First-principles data

compound; space group; system; functional; result; measured
monoclinic Mg1 Pb1 Sn2 Te4; P2/m, no. 10; -; DFT-r2SCAN; "lattice constant a 7.718 Å; lattice constant b 4.478 Å; lattice constant c 7.771 Å; density 6.419 g/cm³; mean distance to the nearest neighbour 3.114 Å; β of the conventional cell 109.4 °"; -
cubic Sn1 Ti3; Pm-3m, no. 221; ε_[111] = +0.5%, uniaxial; DFT-r2SCAN; "lattice constant a 4.159 Å; density 6.056 g/cm³; mean distance to the nearest neighbour 2.935 Å; shortest distance from Ti to its first shell of neighbours 2.935 Å; longest distance from Ti to its first shell of neighbours 2.946 Å; mean transverse strain -0.087 %"; unstrained Sn1 Ti3 (P63/mmc): density 6 g/cm³
Ca4N2ClI; R-3m; +1.2% biaxial strain in the (11-20) plane; DFT-HSE06; "lattice constant a 3.757 Å; lattice constant c 42.17 Å; density 3.419 g/cm³; mean distance to the nearest neighbour 2.637 Å; shortest distance from Cl to its first shell of neighbours 3.005 Å; longest distance from Cl to its first shell of neighbours 3.021 Å"; -
trigonal Ba1 O1 Te1 Zn1; P3m1, no. 156; -; DFT-r2SCAN; "lattice constant a 4.334 Å; lattice constant c 6.319 Å; density 5.595 g/cm³; mean distance to the nearest neighbour 2.265 Å"; -
monoclinic Br1 Cl2 Nb1 O1; C2/m, no. 12; external pressure of 4 GPa; r2SCAN+D3(BJ); "lattice constant a 12.07 Å; lattice constant b 3.763 Å; lattice constant c 10.55 Å; density 4.140 g/cm³; mean distance to the nearest neighbour 2.201 Å; shortest distance from O to its first shell of neighbours 1.898 Å"; -
trigonal Mo1 S3 Se1 Ti1; P3m1, no. 156; ε_[11-20] = +0.75%, uniaxial; r2SCAN+D3(BJ); "lattice constant a 3.281 Å; lattice constant c 12.27 Å; density 4.607 g/cm³; mean distance to the nearest neighbour 2.434 Å; shortest distance from Ti to its first shell of neighbours 2.416 Å; longest distance from Ti to its first shell of neighbours 2.426 Å"; -
orthorhombic Ga2 In1 N3; Imm2, no. 44; external pressure of 5 GPa; DFT-PBEsol; "lattice constant a 3.246 Å; lattice constant b 9.791 Å; lattice constant c 4.626 Å; density 6.692 g/cm³; mean distance to the nearest neighbour 1.959 Å; shortest distance from N to its first shell of neighbours 1.925 Å"; -
cubic Al1 Au2 Zr1; Fm-3m, no. 225; -; DFT-r2SCAN; "lattice constant a 6.609 Å; density 11.79 g/cm³; mean distance to the nearest neighbour 2.862 Å"; -
chalcopyrite magnesium silicon arsenide; -; -3% (110) biaxial strain; DFT-r2SCAN; "lattice constant a 5.906 Å; lattice constant c 10.38 Å; density 3.717 g/cm³; mean distance to the nearest neighbour 2.391 Å; shortest distance from As to its first shell of neighbours 2.329 Å; longest distance from As to its first shell of neighbours 2.610 Å"; unstrained MgSiAs2 (I-42d): a = 5.908, c = 10.6 Å
fluorite thorium oxide; -; -; DFT-r2SCAN; "lattice constant a 5.603 Å; density 9.973 g/cm³; mean distance to the nearest neighbour 2.426 Å; shortest distance from Th to its first shell of neighbours 2.426 Å; longest distance from Th to its first shell of neighbours 2.426 Å"; a = 5.6 Å (fluorite, 298 K), density 9.991 g/cm³ (thorianite)
cubic Ag2 Al1 Y1; Fm-3m, no. 225; -; DFT-r2SCAN; "lattice constant a 6.800 Å; density 7.005 g/cm³; mean distance to the nearest neighbour 2.945 Å"; -
cubic Hf1 W1; Fd-3m, no. 227; -; DFT-PBEsol; "lattice constant a 6.571 Å; density 16.97 g/cm³; mean distance to the nearest neighbour 2.845 Å"; -
tetragonal Al6 As1 P5; P-4m2, no. 115; -; DFT-r2SCAN; "lattice constant a 3.895 Å; lattice constant c 16.50 Å; density 2.598 g/cm³; mean distance to the nearest neighbour 2.380 Å; shortest distance from As to its first shell of neighbours 2.431 Å; longest distance from As to its first shell of neighbours 2.431 Å"; -
monoclinic Bi2 P1 S3 Sc6; C2/m, no. 12; -; DFT-r2SCAN; "lattice constant a 6.782 Å; lattice constant b 11.70 Å; lattice constant c 6.725 Å; density 5.388 g/cm³; mean distance to the nearest neighbour 2.670 Å; β of the conventional cell 109.7 °"; -
orthorhombic Cu2 Ni1 Pt1; Pmm2, no. 25; -; DFT-r2SCAN; "lattice constant a 2.662 Å; lattice constant b 3.569 Å; lattice constant c 5.198 Å; density 12.81 g/cm³; mean distance to the nearest neighbour 2.529 Å; mean distance from Pt to its 12 nearest neighbours 2.612 Å"; -
tetragonal Cs2 I2 K2 O1; I4/mmm, no. 139; -; DFT-HSE06; "lattice constant a 5.517 Å; density 3.535 g/cm³; mean distance to the nearest neighbour 3.041 Å"; -